Simulation summary

Y₂O₂Te (I4/mmm) / HSE06 / calculated smallest valence-to-conduction band separation at the same k-point 3.04 eV / mass density 5.87 g/cm3 / energy relative to competing phases -102 meV atom⁻¹
CeOs₂Si₂ (I4/mmm) / PBEsol / volume per atom 16.7 Å³/atom
Nb5Ga3 (I4/mcm), (001) surface / r2SCAN / surface energy 2.23 J/m²
CdHfO₃ (R3̄) / r2SCAN / mass density 8.57 g/cm3 / energy relative to competing phases 25 meV atom⁻¹ / energy of cohesion 5.95 eV per atom
MgPtF6 (Fm-3m) / r2SCAN / high-frequency dielectric constant ε_∞ (r2SCAN) 2.22
Ca₃MoO₆ (R3̄) / r2SCAN / enthalpy of formation -2.95 eV per atom
DyCuSn (P6₃mc), wavelength: 231, thickness: 10 / r2SCAN / lowest of the three principal plasma energies 1.34 eV / second-highest principal plasma energy divided by the highest 1 / optical reflectance for 231 nm light 51 % / localised surface plasmon Q factor (−ε_1/ε_2) for 231 nm light 0.47 / CIELAB L* 80 / a* value -1
Zr₂NiAl₃ (R3̄m) / PBEsol / magnetic moment per atom 0.00 μB/atom
ordered Mg₀.₂₅Zn₀.₇₅Te (I4̄2m) / evGW0 / calculated bandgap energy 2.91 eV [measured: Mg0.25Zn0.75Te (alloy, F-43m): band gap = 2.4 eV (UV-vis-NIR transmittance)]
Lu₄In₂O₉ (P3̄c1), gap: G0W0 / the Bethe-Salpeter equation (on r2SCAN's bands) / BSE binding energy of the lowest singlet exciton 0.271 eV / energy of the first bright exciton relative to the lowest singlet exciton 15 meV / energy difference ΔE between the first non-dark singlet state and the lowest singlet state 0.000 meV / total oscillator strength per unit volume of the lowest-energy bright exciton 0.232 per nm³ / f_osc (first bright exciton, optimal polarization) 0.7 per nm³ / energy of the lowest singlet exciton relative to the lowest triplet 25.9 meV
Nb₂C (P3̄m1) / r2SCAN / enthalpy of formation -0.58 eV per atom [measured: Nb2C (Co2N type): formation enthalpy = -44.5 kcal/mol (298 K)]
Y4P3 (R-3m) / r2SCAN / volume per atom 25.2 Å³/atom
stannite Cu₂ZnSnS₄ / DD-RSH-CAM with spin-orbit coupling / calculated bandgap energy 1.55 eV
Hf2Ti2C3 (C2/m) / Ziman's formula (on r2SCAN's electron-phonon coupling, with PBEsol's spin-orbit correction) / temperature coefficient of the phonon-limited resistivity at 300 K (r2SCAN, with any spin-orbit correction) 0.478 % per K
Cs₂IrOCl₅ (I4mm) / r2SCAN / bulk modulus B 12 GPa
orthorhombic YF3 (Pnma) / HSE06 / magnetic moment per atom 0.00 μB/atom